B1WC gives a neutral O interstitial in In4GaPAs4 (Cm) (30-atom cell) a calculated widest gap near the Fermi level of 0.864 eV and a calculated gap between filled and empty levels of 0.864 eV.
HSE gives rock-salt gallium mononitride a calculated widest gap near the Fermi level of 1.943 eV and a calculated gap between filled and empty levels of 1.943 eV. Measurements on GaN (phase not stated) find a band gap of 3.5 eV (2 K, unstrained, undoped, free-exciton photoluminescence).
r²SCAN gives Ba2ZnBi2 (C2/c) a calculated widest gap near the Fermi level of 0.407 eV and a calculated gap between filled and empty levels of 0.407 eV.
r²SCAN+rVV10 gives Se substituting for S (next to 3 Cu and 1 Si) in Cu2SiS3 (Cm) (1 in 18) a calculated widest gap near the Fermi level of 1.476 eV and a calculated gap between filled and empty levels of 1.476 eV. Experimentally, undoped Cu2SiS3 (Cc) has a band gap of 2.56 eV (powder).